Q: What does SevenNet-0 (machine-learned potential) give for the (10-10) trigonal IrTe2 surface (10.2 Å thick film)?
A: The surface energy σ is 0.37 J m-2.

Q: What does PBE+D2 give for a 2D form of Ge1 Sb2 Se2 Te2 in R3m, rhombohedral (1L nanosheet) (remark: doubtful: it includes the strain energy of another functional's geometry)?
A: The enthalpy of formation is -0.10 eV per atom.

Q: What does r2SCAN give for the (100) surface of AgInSe2 in P4/nmm (7.8 Å film)?
A: The IP is 5.17 eV.

Q: What does rev-vdW-DF2 give for Bi on the Sb site (Bi_Sb) in Ga1 Ge2 Sb1 Te5 in P3m1, trigonal (1 of 4 replaced)?
A: The ΔE_sub is -0.17 eV.

Q: What does PBE give for pyrargyrite (Ag3SbS3) in R3c?
A: The a-axis lattice constant is 10.93 Å and the c lattice constant is 9.613 Å.
When Ag3SbS3 (R3c) is measured, a = 11.04, c = 8.72 Å (pyrargyrite, proustite type).

Q: What does LDA give for the (001) B1 InN surface (18.6 Å thick film)?
A: The surface energy σ is 1.04 J m-2.

Task: estimate the PBE result for a neutral Hf vacancy (V_Hf) in C5 Hf2 Ta3 in C2/m, monoclinic (30-atom supercell).
Answer: DOS near EF (about ±0.4 eV) 0.292 states/eV per atom

Q: What does PET-OMat-S (machine-learned potential) give for Ag2 H2 Pt1 in C2/m, monoclinic?
A: The V/N is 12.2 Å³ per atom.

Q: What does PBEsol give for Ca1 N4 Sr3 Zn2 in Amm2, orthorhombic?
A: The G_VRH is 38.72 GPa, the E_VRH is 99.07 GPa, the maximum zone-centre phonon frequency ω_max of the modelled cell is 679.3 cm^-1, the energy of mixing ΔE_mix (reference states: Ca2ZnN2 and Sr2ZnN2, both in space group I4/mmm) is 19.21 meV per atom, the Hill-averaged Poisson ratio is 0.279 and the longitudinal sound speed in the polycrystalline material is 5.284 km s⁻¹.

Task: estimate the PBE result for B on the N site (B_N) in epsilon-Fe3N (dopant: B, 25%).
Answer: a-axis lattice constant 4.680 Å, c lattice constant 4.318 Å, avg. dopant–NN distance (6 neighbors) 1.974 Å and change in average atomic volume 1.163 %

Q: What does r2SCAN give for the (0001) O2 Sn1 surface in P3_121, trigonal (6.3 Å thick film)?
A: The CBM depth below vacuum is 6.31 eV.
In experiments on O2 Sn1 (rutile, P42/mnm), the electron affinity is 4.5 eV (approximate, from conduction band minimum versus vacuum).

Task: estimate the SevenNet-0+D3(BJ) (machine-learned potential) result for a sheet of InGaTe2 in P63mc (3 layers).
Answer: energy of cleavage 0.32 J m-2

Q: What does PBEsol give for a neutral O vacancy (site 2 of 2) in MgTa2O6 in P42/mnm (36-atom cell, from the pure elements)?
A: The defect formation enthalpy ΔHf is 6.68 eV.

Task: estimate the PBEsol result for Hf1 N3 Ti1 Zr1 in Fmm2, orthorhombic.
Answer: a-axis lattice constant 4.435 Å, lattice constant b 4.447 Å, c lattice constant 13.32 Å, D_calc 9.091 g/cm3, average nearest-neighbour interatomic distance 2.170 Å and average bond length from Hf to its 6 closest atoms 2.214 Å

Q: What does LAK give for the (100) ferroelectric NaNO2 surface (5.3 Å thick film)?
A: The CBM depth below vacuum is 2.90 eV.

Task: estimate the LDA result for SiSn in Amm2 (remark: doubtful: it includes the strain energy of another functional's geometry).
Answer: enthalpy of formation 0.12 eV per atom

Task: estimate the PBEsol result for a neutral Sn vacancy (V_Sn) (site 1 of 2) in C1 Sn1 in P6_3mc, hexagonal (32-atom supercell).
Answer: average outward breathing displacement of the defect's nearest neighbours 0.196 Å and maximum atomic displacement in the host lattice 0.211 Å

Task: estimate the r2SCAN result for NiAs-type TiS.
Answer: V/N 14.8 Å³ per atom
When it is measured, the volume is 15.18 Å³/atom (diffraction).

Q: What does PET-OMat-S (machine-learned potential) give for Hg1 Mg1 S2 in R3m, rhombohedral?
A: The min. optical phonon freq. at Γ (imag. as negative) is 45.98 cm^-1.

Task: estimate the PBE+D3 result for the (110) chalcopyrite CuAlS2 surface (3.8 Å thick film).
Answer: CBM depth below vacuum 3.31 eV

Q: What does PET-OMat-S (machine-learned potential) give for Si2 Sr1 in P4_332, cubic?
A: The enthalpy of formation is -0.34 eV per atom.
In experiments on Si2 Sr1 (I41/amd), the formation enthalpy is -120.9 kJ/mol (298 K, Knudsen effusion mass spectrometry and weight loss).

Q: What does MACE-MPA-0 (machine-learned potential) give for MgZnBiSbN4 in I-4m2 (remark: doubtful: the cell and its end members may not have kept one structure)?
A: The energy of mixing ΔE_mix (reference states: Mg2BiSbN4 and Zn2BiSbN4, both in space group I-4m2) is -8.802 meV per atom.

Task: estimate the PET-OMat-S (machine-learned potential) result for the (111) Pd surface (6.7 Å thick film).
Answer: surface energy σ 1.28 J m-2
As measured, Pd (fcc, Fm-3m) has a mean surface energy of 2.1 J/m².

Q: What does LDA give for BaCaPt3O8 in R3m (remark: doubtful)?
A: The static εr is 9.6.